First-principles data

KAuSe in P4/nmm
functional: PBEsol
V/N: 25.1 Å^3/atom
measured: KAuSe (Cmcm): volume = 29.27 Å³/atom (diffraction)

WBO4 in I-4
functional: r²SCAN+rVV10
V/N: 14.7 Å^3/atom